Task: estimate the GGA-PBEsol result for SnSbAsO6 (#149).
Answer: average volume per atom 13.3 Å^3/atom

Task: estimate the r²SCAN result for HfTaRh2 intermetallic (#2).
Answer: average volume per atom 16.8 Å^3/atom

Task: estimate the PET-OMat-S (machine-learned potential) result for LiNbRhTl (F-43m).
Answer: average volume per atom 16.4 Å^3/atom

Task: estimate the MS-B86bl result for SnMo2CGe2 (#119).
Answer: average volume per atom 19.4 Å^3/atom

Q: What does HSE give for PdNi2Zn3 intermetallic (#123)?
A: The average volume per atom is 12.6 Å^3/atom.

Q: What does optB86b-vdW give for Y2FeZnC (P4/mmm) (+3.6% uniaxial strain along [110])?
A: The average volume per atom is 17.9 Å^3/atom.

Measurements on CoFe (Pm-3m) find a volume of 11.66 Å³/atom (diffraction).
Task: estimate the EAM (force field) result for alpha′-CoFe.
Answer: average volume per atom 11.4 Å^3/atom

Q: What does GGA-PBEsol give for Sr2PtZn (R3m)?
A: The average volume per atom is 31.9 Å^3/atom.

Task: estimate the GGA-PBEsol result for Al3P2Sb (#119).
Answer: average volume per atom 23.1 Å^3/atom

Q: What does HSE give for NbCr7 intermetallic (#139)?
A: The average volume per atom is 12.0 Å^3/atom.

In the lab, unstrained NiSi (Pnma) shows a volume of 12.15 Å³/atom (diffraction).
Task: estimate the LAK result for MnP-type NiSi (#62) ((001)-plane biaxial strain: +1.5%).
Answer: average volume per atom 12.4 Å^3/atom

Task: estimate the GGA-PBEsol result for MgZrIrIn intermetallic (#216) (+3% [110] uniaxial strain).
Answer: average volume per atom 17.8 Å^3/atom

Task: estimate the r²SCAN result for SrGa3 intermetallic (#166).
Answer: average volume per atom 23.5 Å^3/atom

Task: estimate the vdW-DF2 result for In2AgZn intermetallic (#99).
Answer: average volume per atom 26.5 Å^3/atom

Q: What does r²SCAN give for RbAuS2 (P4/mbm)?
A: The average volume per atom is 26.8 Å^3/atom.

Q: What does EAM (force field) give for Ti3CuAl2 intermetallic (#123)?
A: The average volume per atom is 16.5 Å^3/atom.